First-principles data

compound  space group  theory  average volume per atom [Å3/atom]  expt.
B1 N5 Zr3  Pnma, #62  DFT-r2SCAN  11.7  -
Ga1 La1 O6 Y2  Cc, #9  DFT-r2SCAN  14.1  -
Ba2Sb2Te5  P21  DFT-r2SCAN  38.2  -
As4 La2 Sr3  C2/m, #12  DFT-r2SCAN  35.6  -
Be1 Mg2 O3  Pmn2_1, #31  DFT-r2SCAN  8.5  -
CuCo2FeO5  C2/m  r²SCAN+U  10.2  -
Cu18Zn2O15  I41/a  r²SCAN+rVV10  11.8  -
Mn5PtAs2  I4/mcm  r²SCAN+rVV10  15.6  -
MnS2 (manganese disulfide)  Fd-3m, #227  r²SCAN+rVV10  18.2  MnS2 (Pa-3): volume 18.76 Å³/atom (diffraction)
RbDy2AlO5  P21/c  DFT-r2SCAN  16.6  -
Fe1 N4 Sr3 Y1  P-6c2, #188  DFT-r2SCAN  22.3  -
CuSbAs2  I-42d  r²SCAN+rVV10  23.9  -
Fe2 S4 Sr1  I422, #97  DFT-r2SCAN  22.9  -
Ga1 O3 Ta1  R3m, #160  DFT-r2SCAN  12.8  -
Hf2SnO6  Pbcn  r²SCAN+rVV10  12.0  -
Au1 Cr1 F7  P2_1, #4  r²SCAN+U+rVV10  12.7  -